Computed values

Bi2 O6 Sr1 (P-31m, trigonal) was studied in r²SCAN, where its bulk modulus equals 82 GPa. Within GGA-PBEsol, Ag1 In1 S3 Zn1 (Cm, monoclinic) (remark: doubtful) is found to have a mh* (harmonic average over directions) of 0.976 m_e. Within PBEsol on HSE06 bands + SOC, CuPt-type InAlP2 is found to have an isotropically averaged electron mobility μe at 300 K of 319.7 cm² V⁻¹ s⁻¹, a mobility of electrons within the basal plane at T = 300 K of 290.6 cm² V⁻¹ s⁻¹, an electron mobility parallel to c at 300 K of 377.9 cm² V⁻¹ s⁻¹, a hole mobility at 300 K averaged over x, y and z of 170.5 cm² V⁻¹ s⁻¹ and a basal-plane hole mobility at 300 K of 225.6 cm² V⁻¹ s⁻¹. When Al0.5In0.5P (alloy, F-43m) is measured, the electron mobility is 400 cm²/(V s) (1e+17 carriers per cm³, 300 K, n-type, Se-doped). Au2 La1 Rh1 (I4/mmm, tetragonal) was studied in vdW-DF-C09, where its DOS near EF (about ±0.2 eV) equals 0.201 states/eV per atom, its Fermi velocity averaged over the Fermi surface equals 6.868 10⁵ m/s, its Voigt–Reuss–Hill shear modulus equals 45.99 GPa, its Hill-averaged Young's modulus equals 124.6 GPa, its C11 equals 179.4 GPa and its C12 equals 147.4 GPa. Bi1 Cu1 Se1 Te1 (R-3m, rhombohedral) was studied in r²SCAN, where its mh* (harmonic average over directions) equals 0.262 m_e. Ca1 Ga2 O6 Ti1 (R3, rhombohedral) was studied in MACE-MPA-0 (machine-learned potential), where its formation energy from the elements equals -2.6 eV atom⁻¹. cobalt monoboride (P-6m2, hexagonal) was studied in HSE, where its volume per atom equals 8 Å3/atom. As measured, CoB (Pnma) has a volume of 7.86 Å³/atom (diffraction). Al1 As2 Ga4 P3 (R3m, rhombohedral) was studied in r²SCAN, where its lowest optical phonon frequency at Γ (imaginary shown as negative) equals 49.97 cm^-1, its mean electronic dielectric constant ε∞ equals 9.594 and its long-wavelength index of refraction (isotropic average) equals 3.097. KTl2InBr4 (P2/m) was studied in GGA-PBEsol, where its ΘD (elastic) equals 119.9 K. tellurium dioxide (Fdd2, orthorhombic) was studied in HSE, where its volume per atom equals 16 Å3/atom. Experimentally, TeO2 (P41212) has a volume of 14.66 Å³/atom (diffraction). Cs2 Mg4 S1 Se3 (Amm2, orthorhombic) was studied in optB86b-vdW, where its DOS near EF (about ±0.2 eV) equals 0.475 states/eV per atom. Within SevenNet-0 (machine-learned potential), ZnHOF (Pmn21) is found to have a ΔE (vs. R3m phase) of 4.73 meV/atom. Within AM05, dinickel silicide (Pmmn, orthorhombic) is found to have a DOS near EF (about ±0.2 eV) of 0.428 states/eV per atom. Within HSE, Bi1 Ge1 Lu1 (Cmcm, orthorhombic) (lattice parameters set to YGeBi values) is found to have a theoretical E_gap of 0.0 eV. Cu6 In1 Rh3 Sn2 (C2/m, monoclinic) was studied in GGA-PBEsol (remark: without LO-TO splitting), where its highest-frequency Γ mode without LO–TO splitting equals 238 cm^-1. Within r²SCAN, silver orthophosphate (P-3m1, trigonal) (under uniaxial strain of +0.5% in the [11-20] direction) is found to have a volume per atom of 14 Å3/atom. Measurements on unstrained Ag3PO4 (P-43n) find a volume of 13.68 Å³/atom (diffraction). Te (P3121) (at 2 GPa) was studied in r²SCAN, where its ΔV/V0 equals -9.354 %. Within GGA-PBEsol, Ag3PS4 (Pmn21) (remark: without LO-TO splitting) is found to have a highest-frequency Γ mode without LO–TO splitting of 520 cm^-1. Pt8 Zr1 (I4/mmm, tetragonal) was studied in PET-OMat-S (machine-learned potential), where its volume per atom equals 16 Å3/atom. Within GGA-PBEsol, Ag2 Ni1 O4 Pd1 (P2/m, monoclinic) (under biaxial strain of -1% in the (001) plane) is found to have a lowest optical phonon frequency at Γ (imaginary shown as negative) of 34.78 cm^-1. half-Heusler MnCoTe (under uniaxial strain of -3% in the [111] direction) was studied in HSE, where its theoretical E_gap equals 0.0 eV. Fe1 Ge1 Pt1 Rh1 (F-43m, cubic) was studied in LDA (VWN), where its DOS near EF (about ±0.2 eV) equals 1.449 states/eV per atom, its Fermi velocity averaged over the Fermi surface equals 2.252 10⁵ m/s, its spin polarization P close to the Fermi level equals -53.49 % and its largest atomic spin magnetic moment equals 2.811 Bohr magnetons. Within r²SCAN, Cd1 Cu2 Se1 Si1 Te3 (Cm, monoclinic) is found to have a density ρ of 5.706 g/cm^3, an average distance from each atom to its closest neighbor of 2.484 Å, a lattice parameter a of 8.536 Å, a b-axis lattice constant of 8.568 Å, a c-axis lattice parameter of 7.158 Å and a ∠(a, c) of the conventional cell of 125.8 °. Ag1 Cu4 Ti1 (F-43m, cubic) was studied in r2SCAN+rVV10, where its formation energy from the elements equals 0.0 eV atom⁻¹. Sr4HfPbO8 (P2/m) (+2.25% shear strain between [001] and [010]) was studied in GW (G0W0 from PBEsol), where its theoretical smallest direct gap equals 3.127 eV. S1 Se3 Zn4 (P3m1, trigonal) (under biaxial strain of -0.5% in the (0001) plane) was studied in HSE, where its theoretical smallest direct gap equals 2.451 eV, its energy relative to the unstrained structure equals 0.464 meV/atom and its average in-plane stress (tensile positive) equals -0.672 GPa. Within r²SCAN, InN (F-43m) (-4.5% biaxial strain in the (110) plane, other dimensions held) is found to have a lowest optical phonon frequency at Γ (imaginary shown as negative) of 518.7 cm^-1. Within r2SCAN+rVV10, Br1 I1 S2 Sc2 (Pmm2, orthorhombic) (remark: doubtful) is found to have a CBM effective mass of 1.82 m_e. Within GGA-PBEsol, Al2 La6 O1 (Fm-3m, cubic) (+1.5% [110] uniaxial strain, lateral dimensions fixed) is found to have a DOS near EF (about ±0.2 eV) of 1.057 states/eV per atom, an energy relative to the unstrained structure of 1.426 meV/atom and a uniaxial stress σ (positive in tension) of 1.112 GPa. Within r²SCAN, C2 Cd1 N4 Sr1 (P2/m, monoclinic) is found to have a direction-averaged lattice contribution to the thermal conductivity at 300 K of 2.987 W/(m K) and a mean κ_lat of the monoisotopic crystal at T = 300 K of 2.992 W/(m K). Cd3 Mg2 S5 (R3m, rhombohedral) (under biaxial strain of +0.75% in the (0001) plane) was studied in rev-vdW-DF2, where its theoretical smallest direct gap equals 1.543 eV. Within GGA-PBEsol, I1 Li1 O6 Ti2 (R3, rhombohedral) is found to have a lowest optical phonon frequency at Γ (imaginary shown as negative) of 94.41 cm^-1.